Crystal & Space group & Case & observed & Functional & Remark & Result \\
\hline
monoclinic Pt1 Te6 V2 & C2/m & nanosheet, 2-layer-thick film & - & r²SCAN+D3(BJ) & - & work function 5.09 eV \\
LuVO4 & C2/c & Ga substituting for V, 1 in 4 & - & DFT-PBEsol & - & net spin moment of the cell 2 μB; largest spin moment on one atom 0.300 μB \\
IrCo2Al3 & P4/mmm & In substituting for Ir, 1 in 4 & - & DFT (LDA) & doubtful & net spin moment of the cell 0.000 μB \\
orthorhombic Au10 Pd3 W2 Zn1 & Amm2 & - & - & DFT (r2SCAN) & - & mean distance from Zn to its 12 nearest neighbours 2.858 Å \\
TbAg2Si2 & I4/mmm & - & - & mBEEF & - & magnetic moment 1.18 μB/atom \\
Zr3TiAs4 & P3m1 & neutral Ti vacancy, 32-atom cell & - & hybrid DFT (HSE06) & - & density of states within about 0.4 eV of the Fermi level 0.348 states/eV per atom \\
orthorhombic Bi4 Co2 Hf3 Sc5 Zr4 & Amm2 & - & - & MACE-MPA-0 (machine-learned potential) & - & volume 22.0 Å³/atom \\
Cl6 Cs2 Na1 Ti1 & - & (110)-oriented film, thickness ≈ 11 Å & - & hybrid DFT (HSE06) & - & largest spin moment on one atom 0.873 μB \\
α-NiMoO4 & C2/m & Zn substituting for Ni (site 2 of 2), 1 in 4 & - & DFT-PBEsol & - & net spin moment of the cell 5.999 μB; largest spin moment on one atom 1.505 μB \\
hexagonal Ce1 Ga2 & P6/mmm & - & - & DFT (r2SCAN) & - & volume 22.6 Å³/atom \\
hexagonal Ge1 Ni3 Te2 & P6$_3$/mmc & - & - & DFT (LDA) & without LO-TO splitting & highest zone-center phonon 326 cm-1 \\
tetragonal Ge3 In1 Ir4 Sr2 & P$\bar{4}$m2 & neutral Ge-on-Ir antisite (site 1 of 3), 30 atoms/cell & - & DFT-PBEsol & - & density of states within about 0.4 eV of the Fermi level 0.480 states/eV per atom \\
monoclinic Al7 Ga5 & C2/m & (1 0 0) surface, d$_{slab}$ = 13.1 Å & - & DFT-PBEsol & doubtful & density of states within about 0.2 eV of the Fermi level 0.362 states/eV per atom \\
hexagonal Ge1 S1 & P6$_3$mc & nanosheet, 3-layer-thick film & bulk Ge1 S1 (Pnma): smallest direct gap = 1.7 eV (single crystal, 20 K, photoreflectance) & DFT (LDA) & doubtful: the smearing may have much effect on the result & computed smallest direct gap 0.710 eV \\
Ag1 Pd4 Sn1 & - & (100)-oriented film, ca. 8 Å thick, in the ordered crystal's own setting, outermost Pd sites occupied by Cu & - & HSE12 & doubtful & density of states within about 0.2 eV of the Fermi level 0.264 states/eV per atom \\
CsCl-type PdAl & - & substitutional Mn on the Pd site, on 1 of 16 sublattice sites & - & HISS & - & density of states within about 0.4 eV of the Fermi level 0.281 states/eV per atom \\
Pt3Pd2Zn4 & P-3m1 & (11-20) surface, 6.4 Å film & - & r²SCAN+D3(BJ)-ATM & - & surface energy 1.67 J/m2 \\
orthorhombic Ca2 N1 Sr1 Zn1 & Pmmm & substitutional Ba on the Sr site, on 1 of 6 sublattice sites & - & DFT-PBEsol & - & substitution energy 0.34 eV \\
InGa3Se3S & Pm & - & - & r²SCAN+D3(BJ) & - & electron effective mass 0.17 m_e \\
tetragonal Au1 C1 Hf2 V1 & P4/mmm & - & - & OFR2 & - & density of states within about 0.4 eV of the Fermi level 0.440 states/eV per atom; spin polarisation near the Fermi level -0.34 %; largest spin moment on one atom 1.085 μB \\
monoclinic Mo1 Nb1 S3 Se1 & Cm & nanosheet, 2-layer-thick film & - & HSE06+D3(BJ) & doubtful: the run may have ended in a false, metastable or unconverged electronic or spin state & largest spin moment on one atom 0.338 μB \\
alpha-NaVO3 & C2/c & (001) surface, 11.1 Å film & - & HISS & - & electron affinity 3.30 eV \\
tetragonal Al2 Ti1 & I4$_1$/amd & substitutional Zn on the Ti site, on 1 of 8 sublattice sites & - & PET-OMat-S (machine-learned potential) & - & substitution energy 1.61 eV \\
B3N2As & P3m1 & neutral B-on-As antisite (site 1 of 2), 48-atom cell & - & hybrid DFT (HSE06) & - & density of states within about 0.4 eV of the Fermi level 0.042 states/eV per atom \\
cubic F1 Na3 Te1 & Pm$\bar{3}$m & - & - & DFT-PBEsol & - & onset of strong absorption (10 per μm) 3.223 eV; reflectance at 589 nm 16.40 %; refractive index at 589 nm 2.361; extinction coefficient at 589 nm 0.003; refractive index at 193 nm 1.651 \\
rhombohedral Cs1 La1 S1 Te1 & R3m & - & - & DFT-PBEsol & - & volume 36.1 Å³/atom \\
orthorhombic Au1 Bi1 Rb2 & Cmcm & - & - & hybrid DFT (HSE06) & - & computed widest gap near the Fermi level 1.287 eV; computed gap between filled and empty levels 1.287 eV \\
monoclinic Nb2 Pd1 S6 & C2/m & substitutional Cl on the S site (site 1 of 3), 5.56% Cl doping & - & DFT (LDA) & - & density of states within about 0.4 eV of the Fermi level 0.196 states/eV per atom \\
monoclinic Al1 As8 Ga3 In4 & Pm & neutral In monovacancy (site 3 of 4), pure-element reservoirs, 32-atom supercell & - & DFT-PBEsol & doubtful & formation energy 3.21 eV \\
InAlTe3 & P21/c & (001) surface, 11.1 Å film & - & HSE03 & - & computed band gap 1.43 eV \\
Mo1 S2 Te2 W1 & - & neutral S monovacancy (next to 2 Mo and 1 W) in a sheet, 36 atoms/cell & - & hybrid DFT (HSE06) & doubtful & electron affinity 3.34 eV \\
rhombohedral H1 Hf1 I1 Te1 & R3m & nanosheet, 2-layer-thick film & - & DFT (LDA) & doubtful & ionization potential 3.13 eV \\